Simulation summary

LaLuO$_{3}$(100) on a cubic CdS(110) substrate was studied in r²SCAN+rVV10 with HSE06 band edges, where its valence-band offset (LaLuO$_{3}$ minus CdS) equals -0.857 eV and its conduction-band offset (LaLuO$_{3}$ minus CdS) equals 3.59 eV.

BiOCl(001) on a LaCuO$_{2}$(01$\bar{1}$2) substrate was studied in r²SCAN+rVV10 with HSE06 band edges, where its valence-band offset (BiOCl minus LaCuO$_{2}$) equals -2.08 eV and its conduction-band offset (BiOCl minus LaCuO$_{2}$) equals -2.54 eV.

the Ir(110)/DyH$_{2}$(110) interface, lattice match 3 was studied in r²SCAN+rVV10, where its separation work equals 4.19 J/m^2, its smallest cross-interface atomic separation equals 1.68 angstrom and its contact potential across the interface equals 3.53 eV.

Within r²SCAN+rVV10, the TaNi$_{3}$(001)/ZnSiAs$_{2}$(110) interface is found to have a smallest cross-interface atomic separation of 2.15 angstrom and an interface dipole potential step ΔV of 0.211 eV.

the FeAl$_{3}$Si$_{2}$(110)/cubic CuI(110) interface, lattice match 2 was studied in r²SCAN+rVV10 (remark: this method failed a lab check: work of separation), where its separation work equals 1.01 J/m^2.

TaIr$_{3}$(100) on a BeTe(100) substrate, lattice match 2 was studied in r²SCAN+rVV10 with HSE06 band edges (remark: this method failed a lab check: a barrier's change between two metals on one substrate), where its electron injection barrier equals 2.24 eV and its hole injection barrier equals 0.148 eV.

Within r²SCAN+rVV10, SiH on BiOBr is found to have a binding energy per unit area of 7.69 meV Å⁻², an interlayer distance of 2.75 angstrom and a potential step due to the interface dipole of 0.0202 eV.

Within r²SCAN+rVV10 with HSE06 band edges, RbF(100) on a PbZrO$_{3}$(100) substrate is found to have a valence-band offset (RbF minus PbZrO$_{3}$) of -2.97 eV and a conduction-band offset (RbF minus PbZrO$_{3}$) of 1.23 eV.

Within r²SCAN+rVV10, the CaSe(100)/hexagonal CuAlO$_{2}$(10$\bar{1}$0) interface is found to have a separation work of 0.482 J/m^2, a smallest cross-interface atomic separation of 2.52 angstrom and an interface dipole potential step ΔV of -0.0660 eV.

the La$_{2}$SiO$_{5}$(010)/AgInTe$_{2}$(001) interface was studied in r²SCAN+rVV10, where its separation work equals 0.708 J/m^2, its smallest cross-interface atomic separation equals 2.08 angstrom and its interface dipole potential step ΔV equals -0.940 eV.

the MgAu(100)/MgO(100) interface was studied in r²SCAN+rVV10, where its smallest cross-interface atomic separation equals 2.59 angstrom and its interface dipole potential step ΔV equals 1.13 eV.

the ZnF$_{2}$(101)/LiRhO$_{2}$(10$\bar{1}$4) interface was studied in r²SCAN+rVV10, where its separation work equals 1.17 J/m^2, its smallest cross-interface atomic separation equals 1.90 angstrom and its interface dipole potential step ΔV equals 0.676 eV.

Ir deposited on InGaAs$_{2}$(110) was studied in r2SCAN, where its interfacial energy γ equals 0.937 J/m^2.

Within PBEsol, Ca4Sn3Ge in Pmm2 is found to have a calculated density of 4.36 g/cm3, a decomposition energy ΔE$_{d}$ (compound minus competing phases) of 15 meV per atom and a DOS at the Fermi level of 0.48 per eV per atom.

Im-3m Li(110) on P63/mmc ScTe(10-11) was studied in r²SCAN+rVV10, where its separation work equals 1.22 J/m^2, its smallest cross-interface atomic separation equals 2.71 angstrom and its contact potential across the interface equals -0.308 eV.

Within r²SCAN+rVV10, the NiTe$_{2}$(0001)/MgS(100) interface is found to have a smallest cross-interface atomic separation of 3.34 angstrom and an interface dipole potential step ΔV of 0.194 eV.

Zr2Al4C5 in R-3m was studied in r2SCAN, where its calculated density equals 4.40 g/cm3, its decomposition energy ΔE$_{d}$ (compound minus competing phases) equals 29 meV per atom, its cohesive energy per atom equals 6.31 eV/atom and its DOS at the Fermi level equals 0.17 per eV per atom.

Within r²SCAN+rVV10, the IrGe(001)/MgTe(11$\bar{2}$0) interface (remark: this method failed a lab check: work of separation) is found to have a separation work of 1.01 J/m^2.

Ni(111) on an InF$_{3}$(0001) substrate was studied in r²SCAN+rVV10 with HSE06 band edges (remark: this method failed a lab check: a barrier's change between two metals on one substrate), where its electron injection barrier equals 1.09 eV and its hole injection barrier equals 5.35 eV.

InGaAs$_{2}$(100) [zincblende (110)] on a ZnSnAs$_{2}$(110) substrate was studied in r²SCAN+rVV10 with HSE06 band edges, where its valence-band offset (InGaAs$_{2}$ minus ZnSnAs$_{2}$) equals 0.0139 eV and its conduction-band offset (InGaAs$_{2}$ minus ZnSnAs$_{2}$) equals -0.0704 eV.

Within r²SCAN+rVV10, B33 HfNi in Cmcm (partner: GaN(10-10)) is found to have a work of adhesion W$_{ad}$ on GaN(10$\bar{1}$0) (r2SCAN+rVV10) of 2.78 J/m^2, a ratio of work of adhesion to work of cohesion for the interface with GaN(10$\bar{1}$0) (DFT, r2SCAN+rVV10) of 0.67 and an excess energy per unit area of the interface with GaN(10$\bar{1}$0) (r²SCAN with rVV10 nonlocal correlation) of 1.38 J/m^2.

Within r2SCAN, wurtzite ZnS in P63mc is found to have a shear modulus of 35 GPa and a tensile modulus of 92 GPa. In the lab, it shows a shear modulus of 33.3 GPa (single crystal) and a Young's modulus of 87.3 GPa (single crystal).

KCl(100) on a BaZnOS(010) substrate was studied in r²SCAN+rVV10 with HSE06 band edges, where its valence-band offset (KCl minus BaZnOS) equals -2.34 eV and its conduction-band offset (KCl minus BaZnOS) equals 0.878 eV.

Y$_{3}$Si$_{5}$ deposited on Si(110), with Li segregation was studied in r2SCAN, where its interfacial energy γ equals 0.708 J/m^2.